Relaxed structures from a DFT study of interstitial Mo in HfS2 (P-3m1)

They can include metastable forms and reference structures, such as a clean host or a free molecule. Learned potentials proposed many of the starting structures, and made any amorphous part.

A periodic cell (Hf18MoS36), relaxed in HSE06:
55
Lattice="10.8913 0 0 5.4457 9.4321 0 0 0 11.7602" pbc="T T T"
Hf 3.655 0.029 0.026
Hf 7.254 0.025 0.031
Hf 1.849 3.139 0.025
Hf 9.051 3.137 0.025
Hf 3.646 6.261 0.028
Hf 7.253 6.253 0.013
Hf 10.892 6.28 0.049
Hf 5.45 3.139 0.09
S 3.615 2.076 1.494
S 7.282 2.076 1.501
S 10.907 2.068 1.524
S 9.064 5.223 1.471
S 12.716 5.227 1.465
S 5.453 5.254 1.497
S 7.243 8.4 1.515
S 10.895 8.389 1.462
S 14.549 8.388 1.521
Mo 0.002 0.002 2.937
S 1.794 1.048 4.353
S 5.446 1.049 4.41
S 9.096 1.036 4.358
S 3.626 4.206 4.408
S 7.277 4.21 4.401
S 10.888 4.183 4.378
S 5.434 7.369 4.352
S 9.06 7.359 4.373
S 12.725 7.361 4.378
Hf 5.45 3.156 5.824
Hf 12.695 3.175 5.845
Hf 7.291 6.295 5.848
Hf 10.892 6.298 5.785
Hf 14.49 6.294 5.848
Hf 9.089 9.412 5.841
Hf 12.685 9.408 5.847
Hf 9.087 3.184 5.861
Hf 16.328 9.427 5.922
S 3.608 2.088 7.247
S 7.276 2.089 7.24
S 5.445 5.257 7.242
S 10.894 2.122 7.301
S 12.682 5.246 7.273
S 9.099 5.254 7.282
S 7.28 8.374 7.302
S 10.884 8.368 7.276
S 14.497 8.373 7.302
S 1.843 1.062 10.329
S 9.062 1.06 10.327
S 5.447 7.319 10.334
S 5.457 1.066 10.358
S 3.656 4.189 10.362
S 7.245 4.181 10.354
S 10.896 4.179 10.393
S 9.066 7.348 10.394
S 12.734 7.348 10.386
Hf 0.012 0.013 11.712

A periodic cell (Hf18MoS36), relaxed in DD-RSH-CAM:
55
Lattice="10.8913 0 0 5.4457 9.4321 0 0 0 11.7602" pbc="T T T"
Hf 3.662 0.034 0.028
Hf 7.247 0.035 0.034
Hf 1.853 3.151 0.026
Hf 9.05 3.15 0.027
Hf 3.656 6.256 0.034
Hf 7.252 6.254 0.019
Hf 5.45 3.143 0.094
Hf 10.898 6.288 0.063
S 3.624 2.089 1.496
S 7.284 2.089 1.504
S 10.919 2.07 1.521
S 9.062 5.232 1.478
S 12.721 5.238 1.473
S 5.459 5.255 1.506
S 7.254 8.415 1.516
S 10.898 8.391 1.472
S 14.546 8.394 1.515
Mo 0.002 0.002 2.937
S 1.796 1.044 4.356
S 5.441 1.045 4.401
S 9.087 1.019 4.358
S 3.62 4.196 4.399
S 7.279 4.204 4.396
S 10.883 4.181 4.368
S 9.057 7.348 4.371
S 12.719 7.348 4.376
S 5.42 7.367 4.353
Hf 5.443 3.147 5.811
Hf 12.685 3.18 5.839
Hf 7.289 6.287 5.846
Hf 10.893 6.293 5.78
Hf 14.487 6.282 5.847
Hf 9.093 9.403 5.84
Hf 12.676 9.403 5.845
Hf 9.089 3.18 5.854
Hf 16.328 9.426 5.926
S 3.599 2.084 7.239
S 7.273 2.083 7.235
S 5.441 5.25 7.239
S 10.892 2.119 7.306
S 9.091 5.249 7.282
S 12.672 5.247 7.277
S 10.88 8.348 7.28
S 7.282 8.369 7.303
S 14.49 8.366 7.295
S 1.853 1.071 10.334
S 9.06 1.067 10.332
S 7.25 4.187 10.35
S 5.449 7.318 10.329
S 5.459 1.088 10.354
S 3.669 4.187 10.357
S 10.9 4.185 10.395
S 9.067 7.353 10.399
S 12.742 7.352 10.395
Hf 0.017 0.011 11.708
